PET-MAD-S 1.6 (machine-learned potential) run on Ag3Pd(100) surface (space group Pnnm), 5.0 Å slab finished: specific surface energy = 1.1 J m-2
GGA-PBEsol run on Ga4CoTh(110) surface (space group Cmcm), 8.0 Å slab finished: theoretical energy gap = 0.0 eV; vs expt.: bulk Ga4CoTh (Cmcm): band gap = 0 eV (metallic, no gap)